InGa2AsSb2 (P3m1) by DFT-PBEsol => V/N 28.6 Å^3/atom
BaBrI (P3m1) by GW (G0W0 from LDA) => computed minimum direct energy gap 5.720 eV [experiment: BaBrI (Pnma): optical gap 5.3 eV (78 K)]
HfSnSi2O8 (I-4m2) by SevenNet-l3i5 (machine-learned potential) (remark: without LO-TO splitting) => highest optical phonon frequency at Γ 968 cm^-1
wurtzite ZnSe (P63mc), +1.5% biaxial strain in the (0001) plane by MS2 => V/N 23.1 Å^3/atom [experiment: unstrained ZnSe (P63mc): volume 22.39 Å³/atom (diffraction)]
CdInTeSe (P4/mmm) by DFT-PBEsol => V/N 25.5 Å^3/atom
ScInN2 (C2/m), +3% biaxial strain in the (001) plane by DFT-r2SCAN => V/N 12.5 Å^3/atom
HfMoTe4 (hafnium molybdenum telluride) (P-6m2) by rev-vdW-DF2 => mass per unit volume 7.910 g/cm^3, mean nearest-neighbour distance 2.813 Å, lattice parameter along the a axis 3.691 Å, Hf-site bond length averaged over the 6 nearest neighbours 2.864 Å
Rb5Fe2CrO6 (rubidium iron chromium oxide) (I-42d) by DFT-r2SCAN => maximum spin magnetic moment on a single atom 3.470 Bohr magnetons
HfTiO4 (hafnium titanium oxide) (I-4m2) by DFT-PBEsol => lowest zone-center optical phonon frequency (negative if imaginary) -102.0 cm^-1, mean clamped-ion dielectric constant 5.412, orientationally averaged refractive index in the long-wavelength limit 2.326, double refraction (n_e − n_o) -0.143 [experiment: HfTiO4 (orthorhombic, Pbcn): refractive index 2.08 (film, at 550 nm, as deposited, XPS Hf:Ti 0.48:0.52)]
marcasite-type FeSe2 by DFT-PBEsol (remark: doubtful) => lowest zone-center optical phonon frequency (negative if imaginary) 149.3 cm^-1
L12 Cu3Ag (Pm-3m), -2% biaxial strain in the (001) plane by DFT (LDA) => electronic density of states near the Fermi level (within about 0.2 eV) 0.276 states/eV per atom
SrCaCd4Sb4 (strontium calcium cadmium antimonide) (P-3m1), +1% biaxial strain in the (0001) plane by DFT-PBE (remark: doubtful: it includes the strain energy of another functional's geometry) => strain energy -3.590 meV per atom